[WC] tetragonal rutile tin dioxide: calculated minimum direct energy gap = 0.286 eV [measured: band gap = 3.6 eV (300 K, optical)]
[PBE+D3(BJ)] BiSb5Te9, sheet: VBM depth below vacuum = 5.08 eV
[PBEsol] tantalum niobium nitride TaNb4N5 in P-6m2, +1.5% biaxial strain in the (0001) plane: mean atomic volume = 10.9 Å3/atom
[PBE] cadmium zinc telluride CdZn3Te4 in Pm (remark: doubtful: it includes the strain energy of another functional's geometry): formation energy per atom = -0.45 eV atom⁻¹
[PBEsol] CeC3O6H3 in R3m, +2% biaxial strain in the (0001) plane, other dimensions held: total magnetic moment per atom = 0.08 μB/atom
[revPBE+D3(BJ)] AuCuSn2 in P-3m1: mean atomic volume = 20.1 Å3/atom
[LDA+U] MnGeO4 in Cmmm, on the lattice of MnSnO4: calculated band gap E_g = 0.00 eV
[PBE] CdZn4S5 in I-4m2: a = 3.906 Å, cell length c = 27.89 Å, density = 4.171 g/cm^3, average nearest-neighbor distance = 2.383 Å, distance from cadmium to the closest atom in its first coordination shell = 2.542 Å, first-shell Cd bond distance (max.) = 2.542 Å